| Crystal | Symmetry | System | Method | Remark | Result | experiment |
|---|---|---|---|---|---|---|
| TiO2(B) | C2/m | (100) surface, 11.8 Å film | LDA+U | doubtful: it includes the strain energy of another functional's geometry | surface energy 1.11 J/m2 | TiO2 (rutile, P42/mnm): mean surface energy 2.2 J/m² (calorimetry) |
| trigonal ZrPt2Se6 | No. 164 | substitutional I impurity at the Se site (I_Se) (site 2 of 3), sublattice concentration 1/24 | MACE-MPA-0 (machine-learned potential) | doubtful: it includes the strain energy of another functional's geometry | substitution energy 0.41 eV | - |
| tetragonal lutetium nickel borocarbide (LuNi2B2C) | No. 139 | - | r²SCAN | - | density of states within about 0.2 eV of the Fermi level 0.467 states/eV per atom | - |
| orthorhombic CoNiF4 | No. 65 | - | PBE | - | lattice constant a 6.688 Å; lattice constant b 6.694 Å; lattice constant c 3.152 Å | - |
| triclinic Ba2Se3S | No. 1 | - | HSE06 | doubtful: it includes the strain energy of another functional's geometry | energy of mixing from BaS2 and BaSe2 in the C2/c structure 11.17 meV/atom | - |
| trigonal Al6CoNi2 | No. 162 | - | PBE | doubtful: it includes the strain energy of another functional's geometry | formation energy -0.25 eV/atom | - |
| cubic Mn4Co3NiAl4Si4 | No. 215 | - | r²SCAN | - | formation energy -0.33 eV/atom | - |
| SnGe4Si | P3m1 | neutral Cu interstitial, 54-atom cell, from the pure elements | SevenNet-l3i5 (machine-learned potential) | - | formation energy 1.23 eV | - |
| rhombohedral MnGaAlSe4 | No. 160 | two-dimensional crystal, 1L nanosheet | PBE+D3(BJ) | - | net magnetic moment 0.61 μB/atom | - |
| rock-salt calcium telluride (110) | No. 225 | film 11.1 angstroms in thickness | LAK | - | computed band gap 1.70 eV | bulk CaTe (Fm-3m): optical gap 4.1 eV |
| hexagonal TaGaP | No. 189 | - | LDA | doubtful: it includes the strain energy of another functional's geometry | formation energy -0.27 eV/atom | - |
| monoclinic Ga4AlAs5 (11-20) | No. 8 | film 4.0 angstroms in thickness | PBEsol | - | computed band gap 1.59 eV | Al0.2Ga0.8As (alloy, F-43m): band gap 1.76 eV (film, low temperature, -400 mV bias, photocurrent onset) |
| rhombohedral Cd2HgZn2S5 | No. 160 | substitutional Ga impurity at the Zn site (Ga_Zn) (site 2 of 2), sublattice concentration 1/8 | r²SCAN | - | lattice constant a 4.026 Å; lattice constant c 49.91 Å; mean distance from the doped site to its 4 nearest neighbours 2.411 Å; change in volume per atom 1.119 % | - |
| tetragonal FeCo3 (110) | No. 123 | film 7.1 angstroms in thickness | PBE | - | surface energy 2.45 J/m2 | - |
| trigonal Rb3AgCr2O8 | No. 164 | - | vdW-DF-cx | doubtful | mean electron effective mass 5.71 m_e | - |
| tetragonal barium tungstate (BaWO4) | No. 141 | (110) facet, film 5.7 angstroms in thickness | r²SCAN | - | surface energy 0.43 J/m2 | - |
| Heusler TiFe2Sn | Fm-3m | (110) surface, 8.4 Å film | r²SCAN | doubtful | surface energy 2.37 J/m2 | - |
| orthorhombic silicon disulfide | No. 72 | substitutional P impurity at the S site (P_S), sublattice concentration 1/24 | PBE+D3 | - | net spin moment of the cell 1 μB; largest spin moment on one atom 0.669 μB | - |
| hexagonal MoNiP | No. 189 | - | PBEsol | - | density of states within about 0.4 eV of the Fermi level 0.653 states/eV per atom | - |
| orthorhombic Pb2SSe | No. 31 | - | PBEsol | - | bulk modulus 53 GPa | - |
| monoclinic Ga6N5P | No. 8 | neutral vacant Ga site (Va_Ga) (site 2 of 6), pure-element reservoirs, 24-atom supercell | LDA | doubtful: it includes the strain energy of another functional's geometry | formation energy 6.41 eV | - |
| orthorhombic TaNbN2 (010) | No. 44 | film 8.6 angstroms in thickness | PBE | - | surface energy 3.14 J/m2 | - |
| CoFe | - | (110) film, about 8 Å thick, with Al for the outermost Fe | RPBE | - | net magnetic moment 1.26 μB/atom | - |
| tetragonal PtNi2 | No. 139 | - | PBEsol | - | lattice constant a 2.643 Å; lattice constant c 10.37 Å; density 14.32 g/cm³; mean distance to the nearest neighbour 2.491 Å; shortest distance between two atoms 2.435 Å | - |
| orthorhombic ScNbSe2Te2 | No. 31 | - | optB88-vdW | - | formation energy -0.91 eV/atom | - |
| monoclinic Bi4PO4Cl | No. 12 | - | PBE | - | mean electron effective mass 0.20 m_e | - |
| monoclinic In3AlAs4 | No. 8 | - | HSE06@PBE | - | computed smallest direct gap 1.013 eV | - |
| monoclinic In4GaAs2Sb3 | No. 8 | neutral vacant In site (Va_In) (site 4 of 4), pure-element reservoirs, 30-atom supercell | PBEsol | doubtful | formation energy 1.87 eV | - |
| orthorhombic Ir4GeSi3 | No. 26 | - | PBEsol | - | lattice constant b 12.51 Å; lattice constant c 5.544 Å | - |
| AlB2-type vanadium diboride (11-20) | No. 191 | film 4.5 angstroms in thickness | r²SCAN | - | density of states within about 0.2 eV of the Fermi level 0.476 states/eV per atom | - |
| orthorhombic silica (SiO2) | No. 20 | (110) facet, film 13.2 angstroms in thickness | r²SCAN | - | mean distance to the nearest neighbour 1.581 Å; distance between the film's outermost nuclei 11.57 Å; shortest distance between two atoms 1.528 Å | - |
| orthorhombic germanium monosulfide | - | two-dimensional crystal, 2-layer stack | rev-vdW-DF2 | - | mean distance to the nearest neighbour 2.436 Å; height between the outermost atoms 7.880 Å; mean spacing of the layers 5.252 Å | - |